DFT results

Q: What does GGA-PBEsol give for B2 TiAu?
A: The average volume per atom is 16.7 Å³/atom.
When it is measured, the volume is 17.23 Å³/atom (diffraction).